Calculated properties

compound & symmetry & case & theory & result & expt. \\
\hline
monoclinic bismuth selenide iodide & P2$_1$/m & 2D form, number of layers: 1 & LAK & calculated smallest direct gap 2.522 eV & BiSeI (Pnma): smallest direct gap 1.39 eV (film, room-temperature photoluminescence peak) \\
hexagonal barium cerium nitride BaCeN$_2$ & P6$_3$/mmc & - & HISS & calculated smallest direct gap 2.002 eV & - \\
orthorhombic magnesium mercury sulfide MgHg$_2$S$_3$ & Imm2 & (010) surface plane, film thickness 18.4 Å & HSE06 & calculated smallest direct gap 1.822 eV & - \\
tetragonal rubidium calcium trichloride & P4/mbm & (101) surface plane, film thickness 8.7 Å & HSE12 & calculated smallest direct gap 6.475 eV & - \\
rhombohedral indium bismuth selenide InBiSe$_2$ & R$\bar{3}$m & (10$\bar{1}$0) surface plane, film thickness 11.0 Å & HISS+SOC & calculated smallest direct gap 0.259 eV & - \\
monoclinic magnesium molybdate & C2/c & - & HISS & calculated smallest direct gap 5.423 eV & MgMoO4 (C2/m): band gap 4.97 eV (single crystal, optical absorption edge) \\
MgCd3STe3 & P3m1 & (11-20) surface, 11.1 Å film & mBEEF & calculated smallest direct gap 2.006 eV & - \\
monoclinic bismuth orthotantalate & Cm & - & TM & calculated smallest direct gap 3.425 eV & BiTaO4 (P-1): band gap 2.77 eV (powder, UV-visible diffuse reflectance) \\
AuGaTe3 & P-1 & (010) surface, 19.2 Å film & HSE06 & calculated smallest direct gap 0.379 eV & - \\
scheelite-type lutetium lithium fluoride & - & (001) surface plane, film thickness 10.5 Å & WC & calculated smallest direct gap 6.809 eV & bulk LiLuF4 (scheelite, I41/a): band gap 11.0 eV \\
AuHS & Aem2 & sheet, 3 layers & HSE12 & calculated smallest direct gap 3.271 eV & - \\
monoclinic barium tin telluride BaSn$_5$Te$_6$ & C2/m & (010) surface plane, film thickness 20.4 Å & sX-LDA & calculated smallest direct gap 0.593 eV & - \\
tetragonal strontium gold arsenide SrAuAs & I4$_1$md & (110) surface plane, film thickness 7.7 Å & LDA & calculated smallest direct gap 0.506 eV & - \\
rhombohedral YAgOSe & R$\bar{3}$m & - & HSE06 & calculated smallest direct gap 1.655 eV; hole mass (harmonic mean over directions) 0.770 m_e & - \\
trigonal cesium potassium iodide Cs$_2$KI$_3$ & P$\bar{3}$m1 & (10$\bar{1}$0) surface plane, film thickness 13.6 Å & HSE12 & calculated smallest direct gap 4.292 eV & - \\
orthorhombic scandium silver selenide ScAgSe$_2$ & P2$_1$2$_1$2$_1$ & (001) surface plane, film thickness 13.1 Å & LDA & calculated smallest direct gap 0.711 eV & - \\